Simulation summary

BaMoSe3 (space group P63/mmc), at 4 GPa by r2SCAN meta-GGA => N(E) within ~0.2 eV of E_F 0.383 states/eV per atom, spin polarization near the Fermi level 64.98 %, maximum site-projected spin moment 1.322 μB
Hf3Cr2C2N3 (space group I4mm) by GGA-PBEsol => N(E) within ~0.2 eV of E_F 0.380 states/eV per atom, spin polarization near the Fermi level 34.93 %, maximum site-projected spin moment 2.674 μB
Pb2SnZnTe4 (space group P4/mmm) by TPSS => N(E) within ~0.2 eV of E_F 0.205 states/eV per atom
Hf2V3Co (space group R-3m), pressurized to 5 GPa by SCAN+rVV10 => N(E) within ~0.2 eV of E_F 0.721 states/eV per atom
Ba2PbGeO6 (space group P4/mmm) by DFT-LDA => N(E) within ~0.2 eV of E_F 0.341 states/eV per atom
TaAlGe (space group Cmcm) by vdW-DF-cx => N(E) within ~0.2 eV of E_F 0.276 states/eV per atom
S (space group I4/mmm), at 2 GPa by r²SCAN+D3(BJ) => N(E) within ~0.2 eV of E_F 0.297 states/eV per atom, ⟨v_F⟩ 9.576 10⁵ m/s
SbNiF6 (space group R-3), at 3 GPa by LDA (VWN) => N(E) within ~0.2 eV of E_F 0.330 states/eV per atom, spin polarization near the Fermi level -69.10 %, maximum site-projected spin moment 1.422 μB
V2Sn (space group I4/mmm) by WC => N(E) within ~0.2 eV of E_F 0.702 states/eV per atom, ⟨v_F⟩ 3.146 10⁵ m/s
hexagonal ZrRuP, biaxially strained by +1% in the (11-20) plane, cell otherwise fixed by r2SCAN meta-GGA (remark: doubtful: the average over energy may be far from the value at the Fermi level itself, and can even change the other way) => N(E) within ~0.2 eV of E_F 0.614 states/eV per atom
Pb2TiTaO6 (space group P4/mmm) by r2SCAN meta-GGA => N(E) within ~0.2 eV of E_F 0.302 states/eV per atom
NpAl3 (space group Pm-3m), +1.5% uniaxial strain along [110] by SCAN+rVV10 (remark: not the ground state) => N(E) within ~0.2 eV of E_F 2.098 states/eV per atom, ⟨v_F⟩ 1.239 10⁵ m/s, spin polarization near the Fermi level 77.82 %, maximum site-projected spin moment 3.821 μB, E(ε) − E(0) 2.208 meV/atom, uniaxial tensile stress (negative in compression) 2.439 GPa; vs lab value: unstrained NpAl3 (Pm-3m): ordered moment 1.3 μB (polycrystal, for Np, neutron diffraction and 237Np Mössbauer spectroscopy)
CaCuBi (space group P6_3mc) by SOGGA => N(E) within ~0.2 eV of E_F 0.077 states/eV per atom, Hill shear modulus 37.20 GPa, Young's modulus (Voigt–Reuss–Hill average) 91.47 GPa, energy per atom referenced to the P63/mmc structure -13.68 meV/atom, Poisson's ratio from the Hill-averaged bulk and shear moduli 0.229, isotropic aggregate V_P 3.727 km/s
Sr (space group Im-3m), ε_biax = +1.5% in the (111) plane by GGA-PBEsol => N(E) within ~0.2 eV of E_F 1.222 states/eV per atom, ⟨v_F⟩ 2.723 10⁵ m/s, E(ε) − E(0) 1.446 meV/atom, mean in-plane normal stress in the tension-positive convention 0.514 GPa
Al4S3Se2Te (space group Cm) by r²SCAN+D3(BJ) => N(E) within ~0.2 eV of E_F 0.106 states/eV per atom
TiIr2 (space group Cmmm) by DFT-LDA => N(E) within ~0.2 eV of E_F 0.614 states/eV per atom
LaScP2 (space group R-3m) by rMS-RPBEl => N(E) within ~0.2 eV of E_F 0.098 states/eV per atom
RuMo2SiN2 (space group P4mm) by GGA-PBEsol => N(E) within ~0.2 eV of E_F 0.773 states/eV per atom
Mo5Cr3 (space group P4/mmm) by GGA-PBEsol => N(E) within ~0.2 eV of E_F 0.716 states/eV per atom
L21 Co2FeAl, ε_biax = +2.4% in the (110) plane by HSE06 hybrid DFT => N(E) within ~0.2 eV of E_F 0.365 states/eV per atom, spin polarization near the Fermi level -25.05 %, maximum site-projected spin moment 3.175 μB; vs lab value: CoFe0.5Al0.5 (Pm-3m): ordered moment 2.68 μB (film, 10 nm, for Fe, 300 K, XMCD sum rules)
Co2Pd2GeSi (space group P4mm) by DFT-LDA => N(E) within ~0.2 eV of E_F 1.067 states/eV per atom, maximum site-projected spin moment 0.000 μB
Co5Cu3 (space group R-3m), ε_biax = +0.75% in the (0001) plane by r2SCAN meta-GGA => N(E) within ~0.2 eV of E_F 0.704 states/eV per atom, spin polarization near the Fermi level -59.30 %, maximum site-projected spin moment 1.912 μB
FeCo (space group Pnma) by optB88-vdW => N(E) within ~0.2 eV of E_F 1.223 states/eV per atom, spin polarization near the Fermi level -34.25 %, maximum site-projected spin moment 2.478 μB; vs lab value: FeCo (ordered CsCl type, Pm-3m): ordered moment 3.05 μB (for Fe, approximate)
ZrAl6 (space group C2/m) by r2SCAN meta-GGA => N(E) within ~0.2 eV of E_F 0.544 states/eV per atom